{"compound": "Mo4SSeTe6", "system": "two-dimensional structure, +1.5% equibiaxial in-plane strain", "method": "GGA-PBEsol", "mean nearest-neighbour (NN) spacing [angstrom]": 2.617, "distance between the outermost atomic planes [angstrom]": 10.31, "shortest Te–neighbor distance in the first coordination shell [angstrom]": 2.675, "maximum first-shell Te–neighbour separation r_max [angstrom]": 2.829}
{"compound": "corundum-type In2O3", "space_group": "R-3c", "system": "-2.4% biaxial strain in the (0001) plane", "method": "GGA-PBEsol", "remark": "without LO-TO splitting", "highest-frequency Γ mode without LO–TO splitting [cm-1]": 617, "expt.": "In2O3 (R-3c): highest zone-centre phonon 590 cm⁻¹ (the highest Raman-active mode, of Eg symmetry, at room temperature, by Raman scattering, on a powder)"}
{"compound": "PdNiSi2", "space_group": "Pmn21", "system": "-1% biaxial strain in the (100) plane", "method": "GGA-PBE", "density of states within about 0.2 eV of the Fermi energy [states/eV per atom]": 0.254, "strain energy per atom [meV/atom]": 1.484, "mean in-plane stress (negative in compression) [GPa]": -1.719}
{"compound": "HfZrPb2O6", "space_group": "P4/mmm, no. 123", "system": "under 9 GPa pressure", "method": "PET-OMat-S (machine-learned potential)", "V/N [Å3/atom]": 13.8}